Calculated properties

Within PBEsol, LaNiZn2 [Cmmm] is found to have a formation enthalpy of -0.35 eV/atom.
TaV2MoCN3 [P3m1] (+2.4% biaxial strain in the (0001) plane, other dimensions held) was studied in r2SCAN, where its DOS at EF equals 0.270 states/eV per atom, its energy difference ΔE with respect to the unstrained lattice equals 24.69 meV per atom and its average in-plane normal stress (+ tensile, − compressive) equals 16.26 GPa.
NaCo2SbO4 [P4/nmm] was studied in PBE+U, where its formation enthalpy equals -1.51 eV/atom.
Within PBE, HfSiO4 [F-43m] (-1% biaxial strain in the (111) plane) is found to have an average volume per atom of 23.2 Å3/atom. When unstrained HfSiO4 (I41/amd) is measured, the volume is 10.73 Å³/atom (diffraction).